Simulation summary

| crystal | symmetry | theory | result | experiment |
|---|---|---|---|---|
| scandium aluminate perovskite | - | rVV10 | volume 9.6 Å³ per atom | volume = 9.30 Å³/atom (diffraction) |
| RbInS2 | C2/c | BEEF-vdW | energy of formation -1.01 eV per atom | - |